Task: estimate the r2SCAN+U result for gamma-Ni₂SiO₄.
Answer: formation energy per atom -2.05 eV atom⁻¹
As measured, it has a formation enthalpy of -1390 kJ/mol, or -2.058 eV/atom (powder, 298.15 K).

Q: What does DFT-r2SCAN give for GdBi₃O₆ (gadolinium bismuth oxide) in C2/c, no. 15?
A: The formation energy per atom is -1.89 eV atom⁻¹.

Task: estimate the DFT-r2SCAN result for intermetallic Ni₃Pb₂Sn in P3̄m1, no. 164.
Answer: formation energy per atom 0.02 eV atom⁻¹

Q: What does DFT-HSE06 give for Li₃Ba₅Ag₂Te₅F₅ in P4̄, no. 81?
A: The formation energy per atom is -2.37 eV atom⁻¹.

Q: What does r2SCAN+rVV10 give for CsK₂Mg₃F₉ (cesium potassium magnesium fluoride) in Cmcm, no. 63?
A: The formation energy per atom is -3.58 eV atom⁻¹.

Q: What does r2SCAN+U+rVV10 give for alpha-NiMoO₄?
A: The formation energy per atom is -1.72 eV atom⁻¹.
In experiments on it, the formation enthalpy is -1.816 eV/atom (298 K).

Q: What does HSE06+D3 give for AgBe₂GaTe₄ (silver beryllium gallium telluride) in I4̄, no. 82?
A: The formation energy per atom is -0.35 eV atom⁻¹.

Task: estimate the DFT-r2SCAN result for AgTi₃Se₆ (silver titanium selenide) in P3̄1m, no. 162.
Answer: formation energy per atom -1.15 eV atom⁻¹

Task: estimate the DFT-r2SCAN result for SrLa₃CoTi₃O₁₂ in P1, no. 1.
Answer: formation energy per atom -3.35 eV atom⁻¹

Task: estimate the DFT-r2SCAN result for Zn₅Al₃CrTa₃N₁₂ in Pc, no. 7.
Answer: formation energy per atom -0.91 eV atom⁻¹

Task: estimate the DFT-r2SCAN result for Bi2In3O8 in C2/m.
Answer: formation energy per atom -1.47 eV atom⁻¹

Task: estimate the DFT-r2SCAN result for Nb₃Se₄ (niobium selenide) in P6₃/m, no. 176.
Answer: formation energy per atom -1.03 eV atom⁻¹

Q: What does r2SCAN+rVV10 give for CdCl₂ (cadmium chloride) in P4₂/mnm, no. 136?
A: The formation energy per atom is -1.41 eV atom⁻¹.
When CdCl2 (R-3m) is measured, the formation enthalpy is -391.5 kJ/mol, or -1.353 eV/atom (298 K).

Task: estimate the DFT-r2SCAN result for Mg₃Pd₂₀Si₆ (magnesium palladium silicide) in F4̄3m, no. 216.
Answer: formation energy per atom -0.58 eV atom⁻¹

Task: estimate the DFT-r2SCAN result for intermetallic Ca₆NiAu₅ in P4/mmm, no. 123.
Answer: formation energy per atom -0.65 eV atom⁻¹

Q: What does r2SCAN+rVV10 give for PrClF₂ in Pnma, no. 62?
A: The formation energy per atom is -3.89 eV atom⁻¹.

Q: What does HSE06+D3 give for PbBr₂ (lead bromide) in P3̄m1, no. 164?
A: The formation energy per atom is -0.94 eV atom⁻¹.
When PbBr2 (Pnma) is measured, the formation enthalpy is -276.4 kJ/mol (298 K).

Q: What does r2SCAN+U give for K₂Ni₂Si₂O₇ in P6₃/mcm, no. 193?
A: The formation energy per atom is -2.30 eV atom⁻¹.

Task: estimate the DFT-r2SCAN result for ordered Rb₀.₅Na₀.₅InO₂ in R3̄m, no. 166.
Answer: formation energy per atom -1.80 eV atom⁻¹

Q: What does DFT-r2SCAN give for Cu29Se16 in Pm?
A: The formation energy per atom is -0.13 eV atom⁻¹.

Q: What does r2SCAN+rVV10 give for SrLa3Sb2 in P4/nmm?
A: The formation energy per atom is -1.08 eV atom⁻¹.

Task: estimate the DFT-r2SCAN result for Pt₂W₃O₁₂ (platinum tungsten oxide) in Cmm2, no. 35.
Answer: formation energy per atom -1.59 eV atom⁻¹

Q: What does r2SCAN+rVV10 give for ReSb5O12(SO4)4 in P1?
A: The formation energy per atom is -1.40 eV atom⁻¹.

Q: What does DFT-r2SCAN give for KTaSiO₅ in C2/c, no. 15?
A: The formation energy per atom is -2.93 eV atom⁻¹.

Task: estimate the DFT-r2SCAN result for SnVO₂ (tin vanadium oxide) in R3̄m, no. 166.
Answer: formation energy per atom -1.88 eV atom⁻¹

Q: What does DFT-r2SCAN give for RbLa₅O₅Te₃ in P4/nmm, no. 129?
A: The formation energy per atom is -3.04 eV atom⁻¹.

Q: What does DFT-r2SCAN give for LiIr₂O₄ (lithium iridium oxide) in P2/m, no. 10?
A: The formation energy per atom is -0.98 eV atom⁻¹.

Task: estimate the DFT-r2SCAN result for BeZnPo₂ in I4̄2d, no. 122.
Answer: formation energy per atom -0.23 eV atom⁻¹

Q: What does r2SCAN+rVV10 give for CuHfF₇ (copper hafnium fluoride) in P2₁, no. 4?
A: The formation energy per atom is -2.99 eV atom⁻¹.

Task: estimate the DFT-r2SCAN result for Zr6AlC4 in Cmcm.
Answer: formation energy per atom -0.86 eV atom⁻¹

Task: estimate the DFT-r2SCAN result for Ba3SbN in Cmcm.
Answer: formation energy per atom -0.91 eV atom⁻¹

Q: What does DFT-HSE06 give for ZnBeGeSiN₄ in Pmn2₁, no. 31?
A: The formation energy per atom is -0.74 eV atom⁻¹.